compound  space group  case  theory  remark  result  experiment
cubic InP  #216  uniaxially strained by -0.75% along [110]  r2SCAN  -  mean atomic volume 26 Å3/atom  unstrained InP (F-43m): volume = 25.41 Å³/atom (diffraction)
monoclinic NbAlO<sub>4</sub>  -  +5.4% shear, axes [001] and [010]  HSE06@PBE  -  calculated smallest valence-to-conduction band gap at the same k-point 5.936 eV  -
ZnGeN<sub>2</sub>  #187  -  LDA  -  N(E) within ~0.2 eV of E<sub>F</sub> 0.384 states/eV per atom  -
Na<sub>4</sub>AgCl<sub>5</sub>  #71  -1.5% biaxial strain parallel to (001)  PBEsol  -  mean atomic volume 21 Å3/atom  -
TiF2  Fm-3m  -  revPBE  -  net magnetic moment μ 0.7 μB/atom  -
Ti<sub>2</sub>SiN<sub>4</sub>  #122  -  PET-OMAD-S+D3(BJ) (machine-learned potential)  -  ΔH<sub>f</sub> -1.4 eV/atom  -
FeTa<sub>4</sub>S<sub>8</sub>  #216  -  PET-OMat-S (machine-learned potential)  -  frequency of the lowest Γ-point optical mode (negative values denote imaginary frequencies) 68.64 cm^-1  -
RuVHf<sub>2</sub>  #123  -  PBE  -  N(E) within ~0.2 eV of E<sub>F</sub> 1.273 states/eV per atom; average electron speed at the Fermi level 3.564 10⁵ m/s  -
NbTi<sub>2</sub>HfSi<sub>8</sub>  #38  -  SevenNet-l3i5 (machine-learned potential)  -  mean atomic volume 15 Å3/atom  -
BeCd<sub>2</sub>S<sub>2</sub>Se  #156  -  PBE  -  shear modulus (VRH average) 14.96 GPa; isotropic Young's modulus in the Voigt–Reuss–Hill (VRH) scheme 41.19 GPa; elastic stiffness constant C<sub>11</sub> 66.52 GPa; elastic stiffness constant C<sub>12</sub> 46.93 GPa; elastic stiffness constant C<sub>13</sub> 40.62 GPa  -
rock-salt HfN  Fm-3m  -  PET-OMat-S (machine-learned potential)  -  max. Γ phonon freq. (computed cell) 474.1 cm^-1  -
Cd7S6Se  R3m  -1.5% biaxial strain in the (0001) plane  PBE  -  conduction-band effective mass 0.11 m0  -
orthorhombic CsPbCl3  Pnma  -  PBE0@PBE  -  calculated smallest valence-to-conduction band gap at the same k-point 5.235 eV  -
AsSbSeTe<sub>2</sub>  -  nanosheet  WC  doubtful  EA 4.2 eV  -
AlCuCl<sub>4</sub>  #10  uniaxially strained by +2.4% along [100]  r2SCAN  -  conduction-band effective mass 0.49 m0  -
double perovskite Pb<sub>2</sub>MgTeO<sub>6</sub>  #225  -  PBE  doubtful  harmonic mean of the directional hole effective masses 1.581 m0  -
NbBiLi<sub>2</sub>O<sub>6</sub>  #148  -  LDA  -  conduction-band effective mass 0.71 m0  -
Cs2CdZnO3  Pc  +1% biaxial strain in the (100) plane  PBEsol  -  mean atomic volume 19 Å3/atom  -
In<sub>2</sub>W<sub>2</sub>PC  #38  with the lattice vectors of W<sub>2</sub>In<sub>2</sub>BC  PBEsol  -  calculated band gap E<sub>g</sub> 0.0 eV  -
ZrBaS<sub>2</sub>  #166  uniaxially strained by +1.5% along [1-100]  PBE  -  a-axis length 3.980 Å; cell parameter along the c axis 20.84 Å; density 5.150 g/cm³; ⟨d<sub>NN</sub>⟩ 2.775 Å; min. S–1NN distance 2.668 Å; d<sub>max</sub> from S to its first coordination shell 2.680 Å  -
CrCuO<sub>2</sub>  #12  -  HSE03  -  maximum local spin moment 2.869 Bohr magnetons  CrCuO2 (R-3m): ordered moment = 2.8 μB (for Cr, give or take 0.2, the largest moment of an elliptical helix, at 5 K, by neutron diffraction, on a single crystal)
AlB<sub>5</sub>N<sub>6</sub>  #156  [1-100] axis strained by +2%, remaining dimensions unchanged  PBE+D3  -  calculated smallest valence-to-conduction band gap at the same k-point 4.649 eV  -
FeBiO<sub>3</sub>  #160  -  PBEsol  -  net magnetic moment μ 0.0 μB/atom  FeBiO3 (perovskite): saturation moment per atom = 0.01 μB (in a saturating field, 5 K, weak ferromagnetism of canted antiferromagnet, epitaxial film, SQUID magnetometry)
CrZrN<sub>2</sub>  #164  -  MACE-MPA-0 (machine-learned potential)  not the ground state  elastic stiffness constant C<sub>44</sub> 79.00 GPa  -